LDA run on Zn2SSe in R3m finished: volume = 19.9 Å³ per atom
r²SCAN+rVV10 run on cubic germanium telluride in #225 finished: volume = 26.4 Å³ per atom [experimental value: volume 27.16 Å³/atom (diffraction)]
PBEsol run on rutile titanium dioxide, +1.5% strain applied along the [001] axis finished: volume = 10.4 Å³ per atom [experimental value: unstrained TiO2 (P42/mnm): volume 10.41 Å³/atom (diffraction)]
PBEsol run on Cd3MgSe4 in P-43m finished: volume = 27.5 Å³ per atom
PBE run on Pt₂Ni₂GeSi₃ in #6, +1% strain applied along the [100] axis finished: volume = 14.2 Å³ per atom
LDA run on SrHfP₂ in #166, at a pressure of 2 GPa finished: volume = 20.9 Å³ per atom
PBE run on SnGe₂O₆ in #5, ε_biax = +2% in the (010) plane finished: volume = 16.1 Å³ per atom
PBEsol run on HfTiZr₂O₈ in #121 finished: volume = 10.8 Å³ per atom